In the lab, InP (P63mc) shows a band gap of 1.42 eV (nanostructure, 300 K, photoluminescence). We ran HSE06 on wurtzite indium phosphide (-2.4% [11-20] uniaxial strain) and found that its calculated smallest direct gap is 1.354 eV, its energy relative to the unstrained cell is 4.560 meV/atom and its uniaxial stress, positive in tension is -2.381 GPa. We ran evGW@r²SCAN on rhombohedral KRb4H5 (space group R-3m) and found that its calculated smallest direct gap is 6.420 eV. We ran HISS on monoclinic NaCl2 (space group C2/m) (remark: doubtful: it relaxed to a cell whose proportions differ from the given one's by over 8%) and found that its calculated smallest direct gap is 5.335 eV. When GaNbO4 (space group I-4) is calculated with SCAN, the calculated smallest direct gap is 5.552 eV. When tetragonal Al2AsSb (space group P-4m2) (-1% [110] uniaxial strain) is calculated with HSE06, the calculated smallest direct gap is 1.324 eV, the energy relative to the unstrained cell is 0.575 meV/atom and the uniaxial stress, positive in tension is -0.689 GPa. Measurements on unstrained GeSe2 (P21/c) find a band gap of 2.5 eV (crystalline). When GeSe2 (space group I-42d) (+1.5% biaxial strain in the (110) plane) is calculated with HSE06, the calculated smallest direct gap is 2.771 eV. We ran HSE06 on Sr3Ti2PbO9 (space group P-3m1) and found that its calculated smallest direct gap is 4.362 eV and its hole mass (harmonic mean over directions) is 1.111 m_e. When unstrained YTaO4 (C2/c) is measured, the band gap is 5.0 eV (transmittance). When M'-type yttrium tantalate (+2% (100) biaxial strain) is calculated with PBEsol, the calculated smallest direct gap is 4.381 eV.